DFT results

O3-NaRhO2 / PBEsol on HSE06 bands + SOC / directionally averaged electron mobility at 300 K 48.55 cm2/V·s / basal-plane electron mobility at 300 K 55.21 cm2/V·s / electron mobility along the c axis at 300 K 35.23 cm2/V·s / average electron mobility μe parallel to the strain plane at 300 K 45.22 cm2/V·s / electron mobility perpendicular to the strained plane at 300 K 55.21 cm2/V·s
MgZnO2 (P-4m2), -2% biaxial strain in the (100) plane / PBEsol on HSE06 bands + SOC / directionally averaged electron mobility at 300 K 176.0 cm2/V·s / average electron mobility μe parallel to the strain plane at 300 K 166.5 cm2/V·s / electron mobility perpendicular to the strained plane at 300 K 195.0 cm2/V·s
ordered Ga0.5Al0.5N (P3m1), (11-20) biaxial strain, ε = +2% / PBEsol on HSE06 bands + SOC / directionally averaged electron mobility at 300 K 1187 cm2/V·s / average electron mobility μe parallel to the strain plane at 300 K 1189 cm2/V·s / electron mobility perpendicular to the strained plane at 300 K 1185 cm2/V·s / hole mobility μh at 300 K (averaged over directions) 87.45 cm2/V·s / 300 K average hole mobility in the plane of the applied strain 28.85 cm2/V·s / hole mobility μh normal to the plane of strain at 300 K 204.6 cm2/V·s; vs measured: Ga0.5Al0.5N (alloy, P63mc): electron mobility 74 cm²/(V s) (film, 4.4e+18 carriers per cm³, n-type, Si-In co-doped); Ga0.5Al0.5N (alloy, wurtzite, P63mc): hole mobility 2.7 cm²/(V s) (film, 2.2e+17 carriers per cm³, p-type, Mg-doped, on AlN/sapphire template)
zinc blende beryllium telluride / PBEsol on HSE06 bands + SOC / directionally averaged electron mobility at 300 K 458.2 cm2/V·s / average electron mobility μe parallel to the strain plane at 300 K 458.2 cm2/V·s / electron mobility perpendicular to the strained plane at 300 K 458.2 cm2/V·s / hole mobility μh at 300 K (averaged over directions) 620.8 cm2/V·s / 300 K average hole mobility in the plane of the applied strain 620.8 cm2/V·s / hole mobility μh normal to the plane of strain at 300 K 620.8 cm2/V·s; vs measured: hole mobility 20 cm²/(V s) (zincblende, 298 K)
BN (F-43m), at 6 GPa / PBEsol on HSE06 bands + SOC / directionally averaged electron mobility at 300 K 1301 cm2/V·s / hole mobility μh at 300 K (averaged over directions) 382.7 cm2/V·s; vs measured: BN (cubic, F-43m) at ambient pressure: electron mobility 200 cm²/(V s) (300 K), hole mobility 500 cm²/(V s) (300 K)
zinc blende indium phosphide, at 4 GPa / PBEsol on HSE06 bands + SOC / directionally averaged electron mobility at 300 K 3185 cm2/V·s / hole mobility μh at 300 K (averaged over directions) 198.1 cm2/V·s; vs measured: InP (F-43m) at ambient pressure: electron mobility 5400 cm²/(V s) (300 K, handbook's upper value for pure samples); InP (zincblende, F-43m) at ambient pressure: hole mobility 0.015 m²/(V s) (298 K)
wurtzite GaN (P63mc), -0.8% biaxial strain in the (11-20) plane / PBEsol on HSE06 bands + SOC / directionally averaged electron mobility at 300 K 1528 cm2/V·s / average electron mobility μe parallel to the strain plane at 300 K 1468 cm2/V·s / electron mobility perpendicular to the strained plane at 300 K 1648 cm2/V·s / hole mobility μh at 300 K (averaged over directions) 78.31 cm2/V·s / 300 K average hole mobility in the plane of the applied strain 90.44 cm2/V·s / hole mobility μh normal to the plane of strain at 300 K 54.07 cm2/V·s; vs measured: unstrained GaN (2H, P63mc): electron mobility 900 cm²/(V s); unstrained GaN (wurtzite, P63mc): hole mobility 30 cm²/(V s)
AlBAs2 (P-4m2) / PBEsol on HSE06 bands + SOC / directionally averaged electron mobility at 300 K 196.0 cm2/V·s / basal-plane electron mobility at 300 K 167.0 cm2/V·s / electron mobility along the c axis at 300 K 254.1 cm2/V·s / hole mobility μh at 300 K (averaged over directions) 827.5 cm2/V·s / μh,ab (300 K) 861.4 cm2/V·s
zinc blende boron phosphide, uniaxially strained by +2% along [111] / PBEsol on HSE06 bands + SOC / directionally averaged electron mobility at 300 K 991.4 cm2/V·s / electron mobility μe in the loading direction at T = 300 K 1190 cm2/V·s / average electron mobility perpendicular to the stress at 300 K 892.0 cm2/V·s / hole mobility μh at 300 K (averaged over directions) 1645 cm2/V·s / longitudinal hole mobility μh (along the stress, T = 300 K) 760.5 cm2/V·s / 300 K mobility of holes averaged over directions perpendicular to the stress 2088 cm2/V·s; vs measured: unstrained BP (F-43m): electron mobility 40 cm²/(V s) (300 K); unstrained BP (adamantine, F-43m): hole mobility 500 cm²/(V s) (300 K, Hall mobility)
sphalerite zinc selenide, (001) biaxial strain, ε = +2% / PBEsol on HSE06 bands + SOC / directionally averaged electron mobility at 300 K 763.8 cm2/V·s / average electron mobility μe parallel to the strain plane at 300 K 764.4 cm2/V·s / electron mobility perpendicular to the strained plane at 300 K 762.5 cm2/V·s / hole mobility μh at 300 K (averaged over directions) 98.71 cm2/V·s / 300 K average hole mobility in the plane of the applied strain 81.35 cm2/V·s / hole mobility μh normal to the plane of strain at 300 K 133.4 cm2/V·s; vs measured: unstrained ZnSe (F-43m): electron mobility 540 cm²/(V s) (300 K, drift mobility, purest material), hole mobility 28 cm²/(V s) (298 K)
hawleyite (cadmium sulfide), at 4 GPa / PBEsol on HSE06 bands + SOC / directionally averaged electron mobility at 300 K 376.6 cm2/V·s / hole mobility μh at 300 K (averaged over directions) 34.79 cm2/V·s; vs measured: CdS (hexagonal, P63mc) at ambient pressure: hole mobility 50 cm²/(V s) (300 K, highest reported); CdS (sphalerite, F-43m) at ambient pressure: electron mobility 20 cm²/(V s)
B1 strontium sulfide / PBEsol on HSE06 bands + SOC / directionally averaged electron mobility at 300 K 55.88 cm2/V·s / average electron mobility μe parallel to the strain plane at 300 K 55.88 cm2/V·s / electron mobility perpendicular to the strained plane at 300 K 55.88 cm2/V·s
SiC (P3m1) / PBEsol on HSE06 bands + SOC / directionally averaged electron mobility at 300 K 736.1 cm2/V·s / basal-plane electron mobility at 300 K 601.0 cm2/V·s / electron mobility along the c axis at 300 K 1006 cm2/V·s / average electron mobility μe parallel to the strain plane at 300 K 601.0 cm2/V·s / electron mobility perpendicular to the strained plane at 300 K 1006 cm2/V·s / hole mobility μh at 300 K (averaged over directions) 116.5 cm2/V·s; vs measured: SiC (4H, P63mc): electron mobility 1000 cm²/(V s) (in the basal plane), electron mobility 0.1 m²/(V s) (along c); SiC (hexagonal, P63mc): electron mobility 0.04 m²/(V s); SiC (phase not stated): hole mobility 40 cm²/(V s) (single crystal, 300 K)
zinc blende ZnTe, uniaxially strained by +1% along [111] / PBEsol on HSE06 bands + SOC / directionally averaged electron mobility at 300 K 1410 cm2/V·s / electron mobility μe in the loading direction at T = 300 K 1441 cm2/V·s / average electron mobility perpendicular to the stress at 300 K 1394 cm2/V·s / hole mobility μh at 300 K (averaged over directions) 193.3 cm2/V·s / longitudinal hole mobility μh (along the stress, T = 300 K) 112.9 cm2/V·s / 300 K mobility of holes averaged over directions perpendicular to the stress 233.6 cm2/V·s; vs measured: unstrained ZnTe (F-43m): hole mobility 100 cm²/(V s) (298 K); unstrained ZnTe (sphalerite, F-43m): electron mobility 340 cm²/(V s) (298 K)
antifluorite K2Se (Fm-3m), at 1 GPa / PBEsol on HSE06 bands + SOC / directionally averaged electron mobility at 300 K 60.47 cm2/V·s
MgZn2O3 (I-4m2), uniaxially strained by +4.5% along [001] / PBEsol on HSE06 bands + SOC / directionally averaged electron mobility at 300 K 210.6 cm2/V·s / electron mobility μe in the loading direction at T = 300 K 213.6 cm2/V·s / average electron mobility perpendicular to the stress at 300 K 209.1 cm2/V·s